Computed values

Within PBE+D2, CaF2 (Fm-3m) ([001] axis strained by +3%, remaining dimensions unchanged) is found to have a calculated band gap of 7.15 eV. In experiments on unstrained CaF2 (fluorite, Fm-3m), the band gap is 12.2 eV (low temperature).

Sc4O3S3 (P2/m) (under 4 GPa) was studied in r2SCAN meta-GGA, where its calculated band gap equals 0.33 eV.

Within DFT (PBE), Ti3Nb (Amm2) is found to have a formation energy of 0.05 eV per atom.

Within DFT (PBE), Zn2CdO3 (Cmc21) ((001) in-plane biaxial strain of +1%) is found to have a lattice constant a of 10.34 Å, a lattice constant b of 5.961 Å, a lattice constant c of 5.363 Å, a density of 5.852 g/cm³, a mean distance to the nearest neighbour of 2.041 Å and a shortest distance from O to its first shell of neighbours of 2.002 Å.

CaMnSe3 (I4/m) ((110) in-plane biaxial strain of +1.5%) was studied in DFT (PBEsol) (remark: not the ground state; doubtful: the cells may differ in a second way, such as a distortion that only some of them made, so their differences needn't come from the stated change), where its net magnetic moment equals 0.06 μB per atom.

L10 FePd (P4/mmm) was studied in DFT (PBE), where its density of states within about 0.2 eV of the Fermi level equals 0.625 states/eV per atom, its mean Fermi velocity equals 4.915 10⁵ m/s, its spin polarisation near the Fermi level equals -55.43 % and its largest spin moment on one atom equals 3.029 μB. When it is measured, the ordered moment is 3.01 μB (for Fe, extrapolated from room temperature to 0 K, by neutron diffraction).

Within DFT (PBE), BaSrTi2O6 (P4/mmm) (-1.5% uniaxial strain along [001]) is found to have a lowest optical phonon at the zone centre (negative if imaginary) of -196.2 cm⁻¹, a mean electronic relative permittivity of 6.528 and a long-wavelength refractive index (mean over directions) of 2.555. Experiment gives Ba0.5Sr0.5TiO3 (alloy, Pm-3m) an electronic permittivity of 5.72 (298 K, square of refractive index, film deposited at 40% OMR, refractive index squared) and a refractive index of 1.97 (film, at 800 nm).

MnRu2Si (Fm-3m) (on the lattice of MnCo2Si) was studied in DFT (PBE), where its density of states within about 0.2 eV of the Fermi level equals 0.519 states/eV per atom, its mean Fermi velocity equals 3.514 10⁵ m/s, its spin polarisation near the Fermi level equals 81.18 % and its largest spin moment on one atom equals 2.526 μB.

Co2AgTi (P-6m2) was studied in DFT (PBE), where its resistivity times mean free path, ρλ (mean over directions) equals 9.733 10⁻¹⁶ Ω m², its resistivity times mean free path, ρλ (in the basal plane) equals 8.133 10⁻¹⁶ Ω m² and its resistivity times mean free path, ρλ (along c) equals 16.05 10⁻¹⁶ Ω m².

Within DFT (PBE), cubic KTaO3 (remark: doubtful) is found to have a hole mass (harmonic mean over directions) of 1.517 m_e.

Within HSE06@PBE, a sheet of WMoSe4 is found to have a calculated smallest direct gap of 2.119 eV.

CdMg3S2Se2 (P3m1) was studied in HSE06@PBE, where its calculated smallest direct gap equals 2.639 eV.

Ge3Si (Pmn21) was studied in GFN1-xTB (tight binding), where its volume equals 23.7 Å³ per atom.

Within DFT (PBEsol), HfMoC (P3m1) is found to have a lattice constant a of 3.109 Å, a lattice constant c of 4.962 Å, a density of 11.46 g/cm³ and a mean distance to the nearest neighbour of 2.169 Å.

W5Mo2 (Fmmm) was studied in revPBE, where its density of states within about 0.2 eV of the Fermi level equals 0.491 states/eV per atom.

Within SCAN, NaCl-type NdS (uniaxial [001] strain of +2.4%) is found to have a volume of 24.3 Å³ per atom. As measured, unstrained NdS (Fm-3m) has a volume of 23.03 Å³/atom (diffraction).

Within GLLB-SC, BaPbZr2O6 (Amm2) ((100) in-plane biaxial strain of -3%) is found to have a hole mass (harmonic mean over directions) of 1.129 m_e.

Ga3Al (I4/mmm) (at 4 GPa) was studied in PET-OMat-S (machine-learned potential), where its lowest optical phonon at the zone centre (negative if imaginary) equals 82.51 cm⁻¹.

Ge2BiSbTe5 (Cm) ((001) in-plane biaxial strain of -0.75%) was studied in HSE06 hybrid DFT, where its calculated smallest direct gap equals 0.403 eV.

Zn5C2Te (P-62m) ((0001) in-plane biaxial strain of -3%) was studied in DFT (PBE), where its strain normal to the (0001) plane equals 0.830 %.

MoSTe (R3m) (-2.4% biaxial strain in the (0001) plane, other dimensions held) was studied in r2SCAN+D3(BJ), where its mean distance to the nearest neighbour equals 2.501 Å, its shortest distance from Mo to its first shell of neighbours equals 2.403 Å and its longest distance from Mo to its first shell of neighbours equals 2.696 Å.

Within HSE06 hybrid DFT, a sheet of HfSnSSe3 (+1.5% biaxial strain in its plane) is found to have an electron affinity of 6.20 eV.

Y2Ni8GaAl (Cmmm) (+1% biaxial strain in the (010) plane, other dimensions held) was studied in DFT (PBEsol), where its density of states within about 0.4 eV of the Fermi level equals 0.682 states/eV per atom, its energy relative to the unstrained cell equals 3.081 meV/atom and its mean in-plane stress, positive in tension equals 3.521 GPa.

InFeCrO4 (R3m) was studied in PET-OMat-S (machine-learned potential), where its elastic constant C44 equals 49.40 GPa.

MnFe2PdNi8 (P4mm) was studied in DFT (PBE), where its volume equals 11.6 Å³ per atom.

Within DFT (PBEsol), a nanosheet of Pb2SSe is found to have an electron affinity of 3.00 eV.

β-PtTi was studied in DFT (PBEsol) (remark: without LO-TO splitting), where its highest zone-center phonon frequency equals 150 cm⁻¹.

Within DFT (PBEsol), clinoenstatite-type MgGeO3 is found to have a formation energy of -2.22 eV per atom. In experiments on MgGeO3 (phase not stated), the formation enthalpy is -1208.3 kJ/mol (298 K).

Within DFT (PBEsol), Fe2CoNi (P4/mmm) (under 5 GPa) is found to have a lattice constant a of 2.864 Å, a lattice constant c of 15.70 Å, a density of 8.868 g/cm³, a mean distance to the nearest neighbour of 2.408 Å, a shortest distance from Fe to its first shell of neighbours of 2.396 Å and a longest distance from Fe to its first shell of neighbours of 2.864 Å.

SnGe (I212121) ((001) in-plane biaxial strain of -2.4%) was studied in GFN1-xTB (tight binding), where its volume equals 27.6 Å³ per atom.

SnGe4Se3Te2 (R3m) was studied in PET-OMAD-S (machine-learned potential), where its volume equals 24.5 Å³ per atom.

A sheet of NbMoS4 (+1% biaxial strain in its plane) was studied in GFN1-xTB (tight binding), where its density of states within about 0.2 eV of the Fermi level equals 0.848 states/eV per atom, its energy relative to the unstrained cell equals 2.021 meV/atom and its mean in-plane stress, positive in tension equals 0.904 N/m.